DFT results

Crystal, Space group, System, Method, Result, observed
altaite (lead telluride), -, -, GGA-PBEsol, volumetric mass density 8.342 g cm⁻³; mean NN distance 3.218 angstrom; unit cell dimension a 6.436 angstrom; mean bond length between the Pb site and its 6 nearest neighbours 3.218 angstrom, "density = 8.16 g/cm³ (300 K), a = 6.463 Å (rocksalt, single crystal, 293 K, single-crystal x-ray diffraction)"
Rb2Sn2O5, P4/mmm, -, GGA-PBE, volumetric mass density 5.311 g cm⁻³; mean NN distance 2.247 angstrom; unit cell dimension a 4.046 angstrom; c-axis length 9.327 angstrom; mean bond length between the Sn site and its 5 nearest neighbours 2.064 angstrom, -
Sb7As, R3m, -, GGA-PBE, volumetric mass density 6.216 g cm⁻³; mean NN distance 2.852 angstrom; unit cell dimension a 8.617 angstrom; c-axis length 11.55 angstrom; mean bond length between the As site and its 6 nearest neighbours 3.168 angstrom, -
rock-salt rubidium chloride, -, "biaxial ε∥ = -3%, (001) plane", GGA-PBEsol, volumetric mass density 3.020 g cm⁻³; mean NN distance 3.174 angstrom; shortest Rb–neighbor distance in the first coordination shell 3.174 angstrom; distance from Rb to its farthest first-shell neighbor 3.300 angstrom; out-of-plane strain ε⊥ for the (001) orientation 0.851 %, "unstrained RbCl (cubic, Fm-3m): density = 2.76 g/cm³ (298 K)"
intermetallic NbGa2, P6/mmm, -, GGA-PBEsol, volumetric mass density 8.151 g cm⁻³; mean NN distance 2.633 angstrom; unit cell dimension a 4.444 angstrom; c-axis length 2.767 angstrom; mean bond length between the Ga site and its 3 nearest neighbours 2.566 angstrom, -
strontium magnesium tungstate, Fm-3m, -, r²SCAN, volumetric mass density 6.406 g cm⁻³; mean NN distance 2.109 angstrom; unit cell dimension a 7.921 angstrom; mean bond length between the Sr site and its 12 nearest neighbours 2.801 angstrom, -
ordered Mg0.25Hg0.25Zn0.5, Fm-3m, -, GGA-PBEsol, volumetric mass density 8.416 g cm⁻³; mean NN distance 2.835 angstrom; unit cell dimension a 6.547 angstrom; mean bond length between the Hg site and its 8 nearest neighbours 2.835 angstrom, -
BaPbPI, Pmm2, -, GGA-PBE, volumetric mass density 4.250 g cm⁻³; mean NN distance 2.999 angstrom; unit cell dimension a 4.400 angstrom; unit-cell parameter b 5.256 angstrom; c-axis length 8.488 angstrom; mean bond length between the P site and its 4 nearest neighbours 2.934 angstrom, -
InGa2PSb2, I-4m2, -, GGA-PBEsol, volumetric mass density 5.349 g cm⁻³; mean NN distance 2.566 angstrom; unit cell dimension a 4.246 angstrom; c-axis length 18.21 angstrom; mean bond length between the Sb site and its 4 nearest neighbours 2.691 angstrom, -
intermetallic AgPd2Sn, R3m, -, GGA-PBEsol, volumetric mass density 11.10 g cm⁻³; mean NN distance 2.721 angstrom; unit cell dimension a 4.518 angstrom; c-axis length 22.31 angstrom; mean first-shell distance ⟨R⟩ for the Pd site 2.918 angstrom, -
LuPb2SbO6, P4/mmm, -, r²SCAN, volumetric mass density 9.377 g cm⁻³; mean NN distance 2.174 angstrom; unit cell dimension a 4.177 angstrom; c-axis length 8.191 angstrom; mean bond length between the Sb site and its 2 nearest neighbours 1.904 angstrom, -
ordered Hf0.25Ti0.75Si, Pmn2_1, ordered Pmn21 structure with 40% unlike-atom pairs, r²SCAN, volumetric mass density 5.880 g cm⁻³; mean NN distance 2.497 angstrom; unit cell dimension a 3.667 angstrom; unit-cell parameter b 13.22 angstrom; c-axis length 5.059 angstrom, -
3C-silver, -, -, LDA, volumetric mass density 11.17 g cm⁻³; mean NN distance 2.831 angstrom; unit cell dimension a 4.003 angstrom; mean bond length between the Ag site and its 12 nearest neighbours 2.831 angstrom, "density = 10.5 g/cm³ (cubic close-packed), a = 4.09 Å (fcc, 300 K, derived from recommended density)"
NdPd2As2 (neodymium palladium arsenide), I4/mmm, -, GGA-PBE, volumetric mass density 8.599 g cm⁻³; mean NN distance 2.692 angstrom; unit cell dimension a 4.314 angstrom; c-axis length 10.52 angstrom; mean bond length between the Nd site and its 16 nearest neighbours 3.351 angstrom, -
Hf5SnN6 (hafnium tin nitride), C2/m, -, GGA-PBEsol, volumetric mass density 12.64 g cm⁻³; mean NN distance 2.232 angstrom; unit cell dimension a 5.615 angstrom; unit-cell parameter b 9.654 angstrom; c-axis length 5.621 angstrom; conventional-cell β 109.2 °, -
ZrTi2S4Se2, P3m1, -, PBE+D3(BJ), volumetric mass density 4.358 g cm⁻³; mean NN distance 2.489 angstrom; unit cell dimension a 3.491 angstrom; c-axis length 17.08 angstrom; mean bond length between the Ti site and its 6 nearest neighbours 2.467 angstrom, -
SrRuO3, Cmcm, -, GGA-PBEsol, volumetric mass density 6.641 g cm⁻³; mean NN distance 2.087 angstrom; unit cell dimension a 3.208 angstrom; unit-cell parameter b 9.978 angstrom; c-axis length 7.396 angstrom; shortest interatomic distance involving Ru 1.937 angstrom, "SrRuO3 (orthorhombic perovskite, Pnma): density = 6518 kg/m³"
ordered Si0.5Ge0.5, Imm2, -, LDA, volumetric mass density 4.003 g cm⁻³; mean NN distance 2.373 angstrom; unit cell dimension a 3.900 angstrom; unit-cell parameter b 3.903 angstrom; c-axis length 16.47 angstrom; mean bond length between the Ge site and its 4 nearest neighbours 2.396 angstrom, -
InScAl2Se6 (indium scandium aluminum selenide), Cm, -, r²SCAN, volumetric mass density 4.698 g cm⁻³; mean NN distance 2.501 angstrom; unit cell dimension a 16.52 angstrom; unit-cell parameter b 3.934 angstrom; c-axis length 7.629 angstrom; conventional-cell β 101.3 °, -
TaIrSi2 (tantalum iridium silicide), Pmc2_1, -, GGA-PBEsol, volumetric mass density 12.41 g cm⁻³; mean NN distance 2.413 angstrom; unit cell dimension a 4.012 angstrom; unit-cell parameter b 4.641 angstrom; c-axis length 6.170 angstrom; mean bond length between the Ta site and its 7 nearest neighbours 2.597 angstrom, -
SrBaF4, P4/mmm, -, GGA-PBEsol, volumetric mass density 4.709 g cm⁻³; mean NN distance 2.549 angstrom; unit cell dimension a 4.203 angstrom; c-axis length 6.007 angstrom; mean bond length between the Ba site and its 8 nearest neighbours 2.637 angstrom, -
Lu2Ga2AlN5 (lutetium gallium aluminum nitride), I4mm, -, GGA-PBE, volumetric mass density 8.617 g cm⁻³; mean NN distance 2.039 angstrom; unit cell dimension a 3.247 angstrom; c-axis length 21.43 angstrom; mean bond length between the Lu site and its 6 nearest neighbours 2.306 angstrom, -
Li4ReO4 (lithium rhenium oxide), I4/m, -, GGA-PBEsol, volumetric mass density 5.277 g cm⁻³; mean NN distance 1.892 angstrom; unit cell dimension a 7.797 angstrom; c-axis length 2.878 angstrom, -
BaSrTi2O6, P4/mmm, -, GGA-PBEsol, volumetric mass density 5.653 g cm⁻³; mean NN distance 2.122 angstrom; unit cell dimension a 3.942 angstrom; c-axis length 7.878 angstrom; mean bond length between the Ti site and its 6 nearest neighbours 1.970 angstrom, -